DFT results

- AlYSc2As4 (space group Pmmm, no. 47), external pressure of 5 GPa: r2SCAN lattice constant a 3.818 Å, b-axis length 5.513 Å, cell parameter along the c axis 7.621 Å, density 5.233 g/cc, mean distance to the closest neighbouring atom 2.650 Å
- Ta2Mo2Ge3Si5 (space group Amm2): PBEsol average volume per atom 14.4 Å³ per atom
- CuVI2F (space group P2/m, no. 10), with the lattice vectors of VCuBr2F: HSE03 magnetic moment 0.00 μ_B/atom
- high quartz (silica), external pressure of 2 GPa: non-SCC DFTB (tight binding) average volume per atom 12.8 Å³ per atom [measured: SiO2 (P6222) at ambient pressure: volume 13.23 Å³/atom (diffraction)]
- PtRb2S2 (space group Immm, no. 71), +3% equibiaxial strain in (001): PBE average volume per atom 28.5 Å³ per atom [measured: unstrained PtRb2S2 (Immm): volume 26.33 Å³/atom (diffraction)]
- sodium metaphosphate (NaPO3) (space group R3m, no. 160): GW (G0W0@PBE) computed band gap 5.90 eV
- BeZn3S4 (space group P3m1), +2% biaxial strain in the (11-20) plane: GW (G0W0@PBEsol) computed minimum direct band gap 3.506 eV
- Ge2C3 (space group R-3m), at 4.5 GPa: GFN1-xTB (tight binding) average volume per atom 10.9 Å³ per atom
- LaMg2Te3F (space group P-6m2, no. 187), (0001)-plane biaxial strain: +2.4%, cell clamped out of plane: PET-MAD-S 1.6 (machine-learned potential) strain-induced change in total energy 13.40 meV/atom, avg. in-plane stress (+ = tension) 3.326 GPa
- IrCaSi3 (space group I4mm, no. 107): SevenNet-0 (machine-learned potential) average volume per atom 17.6 Å³ per atom
- Ag (space group Fm-3m): PBEsol average volume per atom 16.6 Å³ per atom [measured: volume 16.87 Å³/atom (diffraction)]
- GaIn3As4 (space group R3m, no. 160): WC E_f -0.22 eV per atom
- BC2N (space group Pmm2), -1.5% biaxial strain in the (100) plane: PBE average volume per atom 5.8 Å³ per atom
- Zn2Hg3MgS6 (space group P3m1, no. 156): PBEsol (remark: doubtful: the gap is so narrow that the bands may be inverted) CBM effective mass 0.06 m_e
- SnGeSe2, 2D slab, +2% uniaxial strain along the shortest lattice vector, other dimensions fixed: rev-vdW-DF2 (remark: doubtful: the k-points may have missed a band edge, or a crossing of bands) computed band gap 1.30 eV
- Ni3Pt2Fe3 (space group Pmmm, no. 47), (010)-plane biaxial strain: +1%, cell clamped out of plane: PBEsol magnetic moment 1.40 μ_B/atom
- ZrMgLi2O4 (space group I-4m2, no. 119), -0.8% [001] uniaxial strain: rigid-ion Morse (force field) (remark: without LO-TO splitting) highest phonon wavenumber at q = 0 (without LO–TO splitting) 820 cm^-1
- Ni7PdGe7Si (space group Pm, no. 6), -1.6% equibiaxial strain in (001): PBE computed band gap 0.00 eV
- AgGaSSe (space group Pc), P1 order with 50% unlike pairs: PBE density 4.990 g/cc, mean distance to the closest neighbouring atom 2.421 Å, lattice constant a 6.902 Å, b-axis length 8.361 Å, cell parameter along the c axis 6.901 Å, β angle of the conventional unit cell 105.3 degrees
- LiBr (space group P63/mmc): PBE+D3(BJ) average volume per atom 19.8 Å³ per atom [measured: LiBr (Fm-3m): volume 20.81 Å³/atom (diffraction)]
- Mo3WS4Se4 (space group Pm, no. 6), -3% equibiaxial strain in (001): HSE06@PBE computed minimum direct band gap 1.417 eV
- In4SbBi3 (space group Amm2, no. 38): SevenNet-l3i5 (machine-learned potential) average volume per atom 31.1 Å³ per atom
- Zn2HgCd3Te6 (space group P3m1, no. 156), external pressure of 6 GPa: PBEsol CBM effective mass 0.06 m_e
- Si5GeN8 (space group Pm, no. 6), +2% equibiaxial strain in (001): PBE longest Si–X distance (X = first-shell neighbor) 1.791 Å, strain along the (001) plane normal -1.430 %
- half-Heusler lithium zinc phosphide, -2% equibiaxial strain in (001): PBE density 3.732 g/cc, mean distance to the closest neighbouring atom 2.463 Å, shortest bond length from Zn to its first coordination sphere 2.463 Å, longest Zn–X distance (X = first-shell neighbor) 2.463 Å
- MoMgPb2O6 (space group I4/m, no. 87): PBE E_f -1.78 eV per atom
- NiAgGe2O6 (space group C2/c, no. 15): PBE+U computed gap between occupied and unoccupied bands at the sampled k-points (may overestimate the band gap, reported as 0 below 0.1 eV) 0.39 eV
- SnGeO4 (space group Imm2, no. 44): PBEsol (remark: doubtful: it includes the strain energy of another functional's geometry) energy relative to the Cmmm ordering -0.876 meV/atom
- NiMgO2 (space group R-3m, no. 166): rigid-ion Morse (force field) average volume per atom 9.4 Å³ per atom
- Cr2CdO5 (space group Cmcm, no. 63): PBE+U E_f -1.77 eV per atom
- NbHfSrPbO6 (space group F-43m, no. 216), -1.5% equibiaxial strain in (001): PBEsol electronic density of states near the Fermi level (within about 0.2 eV) 0.324 states/eV per atom, strain-induced change in total energy 8.424 meV/atom, avg. in-plane stress (+ = tension) -6.645 GPa
- Ga2Se2Te, 2D slab: PBE work function φ 5.28 eV